{"compound": "Ho1 Pt2", "space_group": "Fd3̄m, #227", "method": "revPBE", "lattice constant a [Å]": 7.710, "experiment": "a = 7.591 Å (powder X-ray diffraction)"}
{"compound": "PbBi2S4", "space_group": "Pnma", "method": "revTPSS", "computed band gap [eV]": 1.11}
{"compound": "K4 Nb2 S11", "space_group": "Pca2₁, #29", "method": "SCAN", "formation enthalpy [eV/atom]": -1.08}
{"compound": "beta-NaFeO2-type LGSe", "method": "r2SCAN+rVV10", "lattice constant a [Å]": 6.841, "lattice parameter b [Å]": 8.227, "unit-cell parameter c [Å]": 6.555, "experiment": "a = 6.832, b = 8.237, c = 6.535 Å (diffraction, on the paper's own axes)"}
{"compound": "Cr2 K3 P3 S12", "space_group": "P2₁/c, #14", "method": "r2SCAN", "local spin moment on Cr [μB]": 2.73}
{"compound": "Ba₃V₂O₈ (barium orthovanadate)", "space_group": "R3̄m, #166", "method": "r2SCAN", "remark": "without LO-TO splitting", "top zone-centre optical mode [1/cm]": 872}
{"compound": "Ag", "space_group": "Fm-3m", "method": "PET-OMat, Reuss's bound at 300 K, on a structure that the potential relaxed and DFT didn't", "bulk modulus B0 [GPa]": 79, "experiment": "bulk modulus = 100 GPa (fcc, commercial purity)"}
{"compound": "monoclinic gallium(II) telluride", "space_group": "C2/m, #12", "system": "geometry from r2SCAN plus rVV10 nonlocal correlation", "method": "HISS", "computed smallest direct gap [eV]": 1.94, "experiment": "band gap = 1.69 eV"}
{"compound": "Ba1 Cu1 F1 Te1", "space_group": "P4/nmm, #129", "method": "r2SCAN+D4", "lattice constant a [Å]": 4.405, "unit-cell parameter c [Å]": 9.373, "experiment": "a = 4.43, c = 9.371 Å (cell quoted from ICSD entry 245624)"}
{"compound": "Al1 C3 Ta4", "space_group": "P6₃/mmc, #194", "method": "PBEsol", "formation enthalpy [eV/atom]": -0.58}
{"compound": "half-Heusler titanium cobalt antimonide", "method": "MS2", "bulk modulus B0 [GPa]": 155}
{"compound": "baddeleyite (zirconium dioxide)", "method": "r2SCAN", "cell volume per atom [Å³/atom]": 11.8, "experiment": "volume = 11.70 Å³/atom (diffraction)"}
{"compound": "Cd1 Ge2 Na2 S6", "space_group": "Cc, #9", "method": "r2SCAN+rVV10", "cohesive energy per atom [eV/atom]": 3.55}
{"compound": "EuPd2Si2", "space_group": "I4/mmm", "method": "r2SCAN", "lattice constant a [Å]": 4.227, "unit-cell parameter c [Å]": 9.949, "experiment": "a = 4.24, c = 9.863 Å (300 K, powder X-ray diffraction)"}
{"compound": "HoMnO3", "space_group": "P63cm", "method": "BLYP", "cell volume per atom [Å³/atom]": 12.8, "experiment": "volume = 12.43 Å³/atom (diffraction)"}
{"compound": "magnesium aluminum oxide spinel", "space_group": "Fd3̄m, #227", "method": "revPBE", "polycrystalline shear modulus G [GPa]": 94.8, "isotropic modulus of elasticity E [GPa]": 240, "isotropic transverse contraction ratio": 0.269, "elastic stiffness constant C11 [GPa]": 245, "elastic stiffness constant C12 [GPa]": 137, "elastic stiffness constant C13 [GPa]": 137, "experiment": "shear modulus = 107.2 GPa (spinel, single crystal, 298 K, Hill average from single-crystal elastic constants, ultrasonic pulse), Young's modulus = 238 GPa (spinel, ceramic, 5% porosity), Poisson's ratio = 0.26 (spinel, polycrystal), C11 = 291.3 GPa (cubic spinel, single crystal, 300 K, Brillouin light scattering), C12 = 157 GPa (single crystal, 295 K, Brillouin scattering)"}